Computed values

GaN, +2% axial strain in the [0001] direction by GFN1-xTB (tight binding) -> volume 13.1 Å³/atom; vs lab value: unstrained GaN (P63mc): volume = 11.52 Å³/atom (diffraction)
Ba2NiCrO6 (P4/mmm) by CHGNet 0.3.0 (machine-learned potential) (remark: doubtful: it relaxed to a cell whose proportions differ from the given one's by over 8%) -> shear modulus (Hill average) 44.33 GPa, Young's modulus (Hill average) 115.9 GPa, elastic constant C11 156.8 GPa, elastic constant C12 78.55 GPa, elastic constant C13 74.45 GPa, elastic constant C33 135.6 GPa
GeSi2 (P-3m1), under biaxial strain of -3.6% in the (0001) plane by GGA-PBEsol -> strain normal to the (0001) plane 1.838 %
anatase TiO2 (I41/amd) by HSE -> theoretical band gap 3.52 eV; vs lab value: band gap = 3.23 eV (anatase)
BaSrZr2O6 (P4/mmm) by r²SCAN (remark: doubtful) -> hole mass (harmonic mean over directions) 1.276 m_e
ZnSnO3 (R32) by r²SCAN -> volume 11.4 Å³/atom
AlIn3PSb3 (R3m), lattice parameters set to AlIn3AsSb3 values by PET-OMat-S+D3(BJ) (machine-learned potential) -> shear modulus (Hill average) 22.89 GPa, Young's modulus (Hill average) 58.31 GPa, elastic constant C11 78.53 GPa, elastic constant C12 26.44 GPa, elastic constant C13 22.70 GPa, elastic constant C33 85.26 GPa
SrBi (Cmcm) by WC -> density of states within about 0.2 eV of the Fermi level 0.735 states/eV per atom, mean Fermi velocity 3.976 10⁵ m/s